crystal	symmetry	case	theory	remark	result	lab value
trigonal NaKSeO4	P-3m1, #164	-	MACE-MPA-0+D3(BJ) (machine-learned potential)	-	E_form -1.58 eV/atom	-
orthorhombic tridymite (silicon dioxide)	C2221, #20	-2% biaxial strain in the (001) plane	PET-MAD-S 1.6 (machine-learned potential)	-	volume 14.3 Å³/atom	unstrained SiO2 (C2221): volume = 15.08 Å³/atom (diffraction)
hexagonal zirconium mononitride	P63/mmc, #194	+1.5% uniaxial strain along [11-20]	LDA	-	a-axis lattice constant 3.150 Å; length of lattice vector c 5.399 Å; crystallographic density Dx 7.463 g cm⁻³; average nearest-neighbor distance 2.256 Å; shortest Zr–X distance (X in the first shell) 2.256 Å; longest Zr–X distance (X = first-shell neighbor) 2.279 Å	unstrained ZrN (Fm-3m): density = 7.32 g/cm³ (theoretical density)
Cu3PS4	Pmn21	-	r2SCAN	doubtful	CBM effective mass 0.66 m₀	-
monoclinic AuSbSe2	C2/m, #12	-	RPBE+D3	-	density of states at the Fermi level 0.244 states/eV per atom	-
rhombohedral Sn3MoS8	R-3m, #166	-	PBEsol	-	mean density of states in a window of roughly ±0.4 eV centred on EF 0.462 states/eV per atom	-
monoclinic Bi4CuAu3	P2/m, #10	-	PET-MAD-S 1.6 (machine-learned potential)	-	lowest Γ-point phonon frequency excluding acoustic modes (imaginary reported as negative) 28.65 1/cm	-
monoclinic CuNiSe2S2	P2/m, #10	+1.5% uniaxial strain along [001]	r2SCAN	-	mean density of states in a window of roughly ±0.2 eV centred on EF 0.529 states/eV per atom	-
NbMo3N4	P-6m2	-	revPBE	-	density of states at the Fermi level 0.329 states/eV per atom	-
BiSbSe3	-	sheet	r2SCAN	-	calculated band gap 0.89 eV	-
rhombohedral GaInZn3O6	R3m, #160	at 3 GPa	PBEsol	-	CBM effective mass 0.18 m₀	GaInZn3O6 (R-3m) at ambient pressure: electron mass = 0.2 m_e (Seebeck coefficient against carrier density)
antiperovskite SnSc3C	-	-	PBEsol	-	lowest Γ-point phonon frequency excluding acoustic modes (imaginary reported as negative) 145.4 1/cm	-
orthorhombic Zr3NbSe8	Pmm2, #25	-	r2SCAN+D3(BJ)	-	crystallographic density Dx 5.609 g cm⁻³; average nearest-neighbor distance 2.666 Å; a-axis lattice constant 3.633 Å; b-axis length 12.93 Å; length of lattice vector c 6.293 Å; avg. NN distance at the Zr site (6 neighbors) 2.698 Å	-
rhombohedral Co3Pd	R-3m, #166	-	WC	doubtful: it includes the strain energy of another functional's geometry	E_form 0.11 eV/atom	-
orthorhombic GeSi2O6	C222, #21	at 3 GPa	PBEsol	-	calculated minimum direct band gap 4.433 eV	-
rhombohedral calcium carbodiimide	R-3m, #166	+4.5% shear strain between [0001] and [1-100]	PBE	-	lowest Γ-point phonon frequency excluding acoustic modes (imaginary reported as negative) 232.2 1/cm; one-third of the trace of the high-frequency dielectric tensor 3.353; long-wavelength index of refraction (isotropic average) 1.831	-
tetragonal Cu3AgCo	I4mm, #107	+1.6% biaxial strain in the (001) plane	PBEsol	-	net spin moment 0.31 μB per atom	-
hexagonal TaBiSe4	P-6m2, #187	-0.75% biaxial strain in the (0001) plane	PBE+D3(BJ)	-	mean density of states in a window of roughly ±0.2 eV centred on EF 0.733 states/eV per atom; strain energy 1.201 meV/atom; average in-plane stress (tensile positive) -0.969 GPa	-
orthorhombic TiGd2O2S3	Pbam, #55	-	PBE+U	-	volume 21.5 Å³/atom	-
B2 PdCa	-	-	PBE	-	volume 22.1 Å³/atom	-
trigonal ScAlO3	P3m1, #156	-	PBE	-	CBM effective mass 0.46 m₀	-
ZrTe2	P-3m1	+3% biaxial strain in the (0001) plane	LDA	-	mean density of states in a window of roughly ±0.2 eV centred on EF 0.281 states/eV per atom; mean Fermi speed 4.384 10⁵ m/s; strain energy 13.90 meV/atom; average in-plane stress (tensile positive) 2.545 GPa	-
monoclinic VTi3O8	P2/m, #10	-	PBE	-	calculated band gap 0.00 eV	-
rhombohedral BiSb3Te6	R3m, #160	-	PBE+D3(BJ)	-	E_form -0.15 eV/atom	-
tetragonal PbH2GeO4	I-42d, #122	at 6 GPa	PBEsol	-	calculated band gap 3.80 eV	-
tetragonal lead titanium oxide	P4mm, #99	-	rSCAN	-	calculated band gap 1.90 eV	-
monoclinic Si3GeSn2	Cm, #8	-	PBE	-	volume 25.5 Å³/atom	-
AlTe	-	sheet	r2SCAN	-	average nearest-neighbor distance 2.615 Å; vertical height h between the lowest and highest atoms 3.579 Å; a-axis lattice constant 4.084 Å; b-axis length 10.20 Å; avg. NN distance at the Te site (3 neighbors) 2.692 Å	-
trigonal TiZrBr3Cl3	P31m, #157	+1% biaxial strain in the (0001) plane, other dimensions held	vdW-DF-C09	-	net spin moment 0.04 μB per atom	-
B20 cobalt monosilicide	-	-	GFN1-xTB (tight binding)	-	volume 11.5 Å³/atom	-
B1 scandium mononitride	-	-	WC	-	bulk modulus 212 GPa	bulk modulus = 221 GPa (powder, synchrotron XRD in a diamond anvil cell to 53.9 GPa)
rhombohedral NaSbTe2	R-3m, #166	+1.2% uniaxial strain along [0001]	LDA	-	volume 29.9 Å³/atom	-